Calculated properties

r²SCAN gives Ba1 O3 Pb1 (space group #62) a calculated energy gap of 0.4 eV.
r2SCAN+rVV10 gives Cs1 Lu1 Se2 (space group #194) a net magnetic moment μ of 0.0 μB/atom.
PET-OMat corrected by r2SCAN+rVV10, by classical dynamics predicts that Cl4 Dy1 Na1 (space group #13) (element: Na, temperature: 600, vacancies: 2) has an Arrhenius barrier E_act for Na diffusion at a vacancy fraction of 2% on Na sites, by MD with a DFT-corrected force field of 0.33 eV.
r²SCAN gives UFe2GeSi (space group I4mm) a calculated density of 9.19 g/cm³, an E_compound − E_competing phases of 2 meV/atom, a cohesive energy per atom of 5.01 eV atom⁻¹ and a D(EF) of 0.56 per eV per atom.
r2SCAN+rVV10 gives As2 Ce1 Cu1 (space group #129) an average volume per atom of 19 A^3/atom.
r²SCAN predicts that CO2 phase I has a calculated direct band gap of 7.52 eV.
r²SCAN gives Cu1 I1 (space group #216) an average volume per atom of 27 A^3/atom. As measured, Cu1 I1 (P63mc) has a volume of 28.51 Å³/atom (diffraction).
r2SCAN+D4 gives ordered CuI0.5Cl0.5 (space group #129) a calculated energy gap of 1.5 eV.
r²SCAN gives Cu2 Ti1 (space group #191) a net magnetic moment μ of 0.6 μB/atom.
PBEsol gives Pt2 Sn1 Y1 (space group #194) a ΔHf of -1.0 eV atom⁻¹.
LDA gives C1 La1 O1 (space group #12) (compare: mixture) a DFT-LDA atomic volume of 16.31 A^3/atom and a LDA formation energy of -2.010 eV atom⁻¹. Experimentally, it has a formation enthalpy of -1339 kJ/mol for La2O2C2 (CO equilibrium pressure over La2O3 + C).
r²SCAN gives Ac1 F1 O1 (space group #216) a calculated density of 8.25 g/cm³, an E_compound − E_competing phases of 39 meV/atom and a cohesive energy per atom of 6.51 eV atom⁻¹. In experiments on Ac1 F1 O1 (CaF2 type, Fm-3m), the density is 8.28 g/cm³ (X-ray density from lattice constants, X-ray diffraction).